BaTeSeS (No. 25) was studied in r²SCAN, where its mean atomic volume equals 30 Å^3/atom.

RuPtO₄ (No. 65) (-2.4% (001) biaxial strain) was studied in r²SCAN, where its mean atomic volume equals 10 Å^3/atom.

SrMgZn₂Ga (No. 44) was studied in PBEsol, where its mean atomic volume equals 21 Å^3/atom.

Within PBEsol, scheelite-type BaMoO₄ (under uniaxial strain of +2.4% in the [100] direction) is found to have a mean atomic volume of 16 Å^3/atom. In experiments on unstrained BaMoO4 (I41/a), the volume is 16.67 Å³/atom (298 K, diffraction).

Within HSE06+D3(BJ), BiGa3Se6 (Pm) is found to have a mean atomic volume of 24 Å^3/atom.

rock-salt GaN (Fm-3m) (-1% biaxial strain in the (111) plane) was studied in HSE06, where its mean atomic volume equals 9 Å^3/atom. In the lab, unstrained GaN (P63mc) shows a volume of 11.52 Å³/atom (diffraction).

SrCuSb (No. 187) was studied in PBEsol, where its mean atomic volume equals 25 Å^3/atom.

ordered In₀.₅Al₀.₅P₀.₅Sb₀.₅ (No. 25) (pressurized to 0.5 GPa) was studied in PBEsol, where its mean atomic volume equals 27 Å^3/atom.

K₆Cd₃O (No. 12) was studied in r²SCAN, where its mean atomic volume equals 39 Å^3/atom.

ordered MgBr₀.₂₅Cl₀.₂₅I₁.₅ (No. 8) was studied in SCAN+rVV10, where its mean atomic volume equals 32 Å^3/atom.

Ti₂AgAl₃ (No. 65) (+1.5% (010) biaxial strain) was studied in HSE06, where its mean atomic volume equals 16 Å^3/atom.

Within PET-OMat-S (machine-learned potential), ordered Ga₀.₅Al₀.₅N (No. 160) is found to have a mean atomic volume of 11 Å^3/atom.

Cu₂HgPbS₄ (No. 121) (pressurized to 3 GPa) was studied in PBEsol, where its mean atomic volume equals 21 Å^3/atom.

AlPdAu₆ (No. 139) was studied in TM, where its mean atomic volume equals 16 Å^3/atom.

InGa2Al3N6 (P3m1) was studied in PET-OMat-S (machine-learned potential), where its mean atomic volume equals 12 Å^3/atom.

Within PET-OMat-S (machine-learned potential), CaAsPN₄ (No. 9) is found to have a mean atomic volume of 13 Å^3/atom.

ScTaO₄ (No. 15) was studied in HSE06, where its mean atomic volume equals 11 Å^3/atom.

Within r2SCAN+D3(BJ), AsBi5 (Cm) is found to have a mean atomic volume of 34 Å^3/atom.

half-Heusler LiAlGe was studied in optB88-vdW, where its mean atomic volume equals 18 Å^3/atom. Experiment gives it a volume of 17.81 Å³/atom (293 K, diffraction).

Within AM05, MgGeO₃ ilmenite (under uniaxial strain of -1% in the [0001] direction) is found to have a mean atomic volume of 10 Å^3/atom. Measurements on unstrained MgGeO3 (R-3) find a volume of 9.67 Å³/atom (diffraction).

BaGa₂O₄ (No. 88) was studied in HISS+SOC, where its mean atomic volume equals 14 Å^3/atom.

L12 CrNi₃ was studied in PBEsol, where its mean atomic volume equals 11 Å^3/atom.

Mo₂Ge (No. 139) was studied in PBEsol, where its mean atomic volume equals 15 Å^3/atom.

Within r²SCAN, ordered AgCuAl₃.₅In₀.₅ (No. 42) is found to have a mean atomic volume of 18 Å^3/atom.

ScZrRuPt (No. 216) was studied in HSE06, where its mean atomic volume equals 17 Å^3/atom.

ordered Ba₀.₆Sr₀.₂Ca₀.₂O (No. 8) was studied in vdW-DF3-opt2, where its mean atomic volume equals 19 Å^3/atom.

ordered SnSi₁.₅Ge₀.₅C₂ (No. 160) (pressurized to 1.5 GPa) was studied in PET-OMAD-S (machine-learned potential), where its mean atomic volume equals 14 Å^3/atom.

Within LDA, CaAg2 (Imma) (+3% biaxial strain in the (010) plane) is found to have a mean atomic volume of 22 Å^3/atom. As measured, unstrained CaAg2 (Imma) has a volume of 23.05 Å³/atom (diffraction).

HfAuAl (No. 216) was studied in r²SCAN (remark: doubtful: two programs disagree under PBEsol), where its mean atomic volume equals 20 Å^3/atom.

ZrAgIn (No. 216) was studied in PBEsol, where its mean atomic volume equals 22 Å^3/atom.

Within TM, Mg2Si (Fm-3m) (-2% biaxial strain in the (111) plane) is found to have a mean atomic volume of 20 Å^3/atom. When unstrained Mg2Si (Fm-3m) is measured, the volume is 21.22 Å³/atom (diffraction).

CoSn (No. 63) was studied in LDA, where its mean atomic volume equals 16 Å^3/atom.